Calculated properties

We ran DFT-HSE06 on cubic CoPt<sub>3</sub> in Pm-3m ((001)-plane biaxial strain: +3%) (remark: without LO-TO splitting) and found that its maximum zone-center phonon frequency (no LO-TO splitting) is 200 cm⁻¹.
We ran Stillinger-Weber (force field) on trigonal CdHgZn<sub>2</sub>S<sub>4</sub> in P3m1 (remark: without LO-TO splitting) and found that its maximum zone-center phonon frequency (no LO-TO splitting) is 449 cm⁻¹.
We ran r2SCAN+D4 on rhombohedral In<sub>4</sub>SSe<sub>3</sub>Te<sub>2</sub> in R3m (fixed Sb<sub>4</sub>SSe<sub>3</sub>Te<sub>2</sub> cell) and found that its density of states N(E) averaged over approximately E<sub>F</sub> ± 0.2 eV is 0.150 states/eV per atom.
When HgGa4Sb4Te in R3m is calculated with DFT-PBEsol, the E<sub>f</sub> is -0.12 eV/atom.
We ran DFT-r2SCAN on YMoSn in P4/nmm and found that its theoretical density is 7.463 g/cm3, its mean NN distance is 2.900 Å, its unit cell dimension a is 4.099 Å, its unit cell dimension c is 8.042 Å and its average distance from the Sn site to its 9 nearest neighbors is 2.967 Å.
When tetragonal Ba<sub>4</sub>Zn<sub>3</sub>AgGe<sub>4</sub> in I-42m is calculated with DFT-r2SCAN (remark: without LO-TO splitting), the maximum zone-center phonon frequency (no LO-TO splitting) is 166 cm⁻¹.
When trigonal MgCuInSn in P3m1 is calculated with PET-MAD-S 1.6 (machine-learned potential), the bulk modulus B<sub>0</sub> is 56 GPa.
When tetragonal MgAu<sub>5</sub>As in P4/mmm is calculated with vdW-DF-C09, the lowest Γ-point phonon frequency excluding acoustic modes (imaginary reported as negative) is 56.12 cm⁻¹.
When rhombohedral Al<sub>4</sub>P<sub>2</sub>AsSb in R3m is calculated with DFT-PBEsol, the modulus of rigidity (Hill average) is 38.37 GPa, the Young's modulus (Voigt–Reuss–Hill average) is 97.74 GPa, the c<sub>11</sub> is 129.9 GPa, the c<sub>12</sub> is 45.42 GPa, the c<sub>13</sub> is 38.69 GPa and the c<sub>33</sub> is 142.8 GPa.
When tetragonal ordered Cd<sub>0.5</sub>Mg<sub>0.5</sub>Se in P4/mmm (fixed CdMgS<sub>2</sub> cell) is calculated with DFT-HSE06, the lowest Γ-point phonon frequency excluding acoustic modes (imaginary reported as negative) is 45.09 cm⁻¹.
We ran DFT-r2SCAN on orthorhombic ordered Mg<sub>0.5</sub>Zn<sub>0.5</sub>O in Pmmn ((100)-plane biaxial strain: +0.75%) and found that its calculated band-gap energy is 3.05 eV. In experiments on Mg0.5Zn0.5O (alloy), the band gap is 4.5 eV (film).
We ran SevenNet-l3i5 (machine-learned potential) on rhombohedral Pd<sub>3</sub>Co<sub>2</sub>CuIn<sub>6</sub> in R-3 (remark: without LO-TO splitting) and found that its maximum zone-center phonon frequency (no LO-TO splitting) is 180 cm⁻¹.
We ran PET-OMAD-S (machine-learned potential) on tetragonal ordered GaP<sub>0.4</sub>As<sub>0.6</sub> in I-4m2 and found that its E<sub>f</sub> is -0.34 eV/atom.
We ran DFT-r2SCAN on rhombohedral Y<sub>4</sub>AuZn<sub>2</sub>Al in R-3m and found that its density of states N(E) averaged over approximately E<sub>F</sub> ± 0.2 eV is 0.592 states/eV per atom.
We ran DFT-PBEsol on rhombohedral Rb<sub>3</sub>MoO<sub>3</sub>F<sub>3</sub> in R3 and found that its E<sub>f</sub> is -2.48 eV/atom.
We ran DFT-r2SCAN on monoclinic SrGa<sub>4</sub>S<sub>7</sub> in C2/c and found that its calculated smallest direct gap is 2.295 eV.
We ran DFT-HSE06 on monoclinic SrSF<sub>6</sub> in C2 (fixed BaSF<sub>6</sub> cell) and found that its calculated band-gap energy is 6.24 eV.
When orthorhombic Ba<sub>2</sub>SrO<sub>3</sub> in Immm is calculated with DFT-r2SCAN, the E<sub>f</sub> is -2.81 eV/atom.
When rock-salt aluminium arsenide is calculated with DFT-HSE06 (remark: doubtful: it includes the strain energy of another functional's geometry), the E<sub>f</sub> is -0.28 eV/atom. As measured, AlAs (F-43m) has a formation enthalpy of -27.8 kcal/mol (298 K).
We ran LC-ωPBE on trigonal Sc<sub>2</sub>O<sub>2</sub>Se in P-3m1 and found that its lowest Γ-point phonon frequency excluding acoustic modes (imaginary reported as negative) is 154.7 cm⁻¹.
We ran DFT-PBEsol on SnPt3O8 in C2/m and found that its bulk modulus B<sub>0</sub> is 210 GPa.
We ran r2SCAN+D3(BJ)-ATM on NaB2NbO6 in R-3 and found that its calculated smallest direct gap is 4.012 eV.
When monoclinic Ca<sub>6</sub>SeTe<sub>2</sub>S<sub>3</sub> in C2 is calculated with AM05 (remark: doubtful: it includes the strain energy of another functional's geometry), the E<sub>f</sub> is -1.88 eV/atom.
We ran DFT-PBEsol on SrMgSb in I4/mmm (at 2 GPa) (remark: without LO-TO splitting) and found that its maximum zone-center phonon frequency (no LO-TO splitting) is 240 cm⁻¹.
When monoclinic Ba<sub>2</sub>CoGe in Cm is calculated with PET-OMat-S (machine-learned potential), the highest Γ-point phonon frequency of the simulation cell is 198.3 cm⁻¹.
When monoclinic PbBrI in P2<sub>1</sub>/m ((100)-plane biaxial strain: +2%) is calculated with r2SCAN+rVV10, the distance from Pb to its farthest first-shell neighbor is 3.239 Å and the out-of-plane strain ε<sub>⊥</sub> for the (100) orientation is -2.326 %.
We ran PBEsol0 on triclinic AlPS<sub>3</sub>Se in P1 and found that its calculated band-gap energy is 3.73 eV.
When triclinic Cd<sub>2</sub>Mg<sub>3</sub>ZnS<sub>6</sub> in P1 is calculated with DFT-PBEsol, the E<sub>f</sub> is -1.06 eV/atom.
We ran DFT-r2SCAN on rhombohedral zinc metasilicate in R3c and found that its cell volume per atom is 8.4 Å³ per atom. In experiments on ZnSiO3 (C2/c), the volume is 11.05 Å³/atom (diffraction).
We ran DFT-PBEsol on orthorhombic yttrium orthoniobate in Cmc2<sub>1</sub> (fixed LaNbO<sub>4</sub> cell) and found that its ε<sub>s</sub> is 89.5.
When cubic TiTaMo<sub>2</sub> in F-43m is calculated with PET-OMat-S (machine-learned potential), the E<sub>f</sub> is -0.06 eV/atom.
When cubic Zr<sub>3</sub>SiC in Pm-3m is calculated with OFR2, the cell volume per atom is 17.6 Å³ per atom.